DFT results

## AlAg [P-6m2]
DFT-LDA results
cell volume per atom: 15.8 Å³ per atom
expt.: AlAg (R-3m): volume 17.18 Å³/atom (diffraction)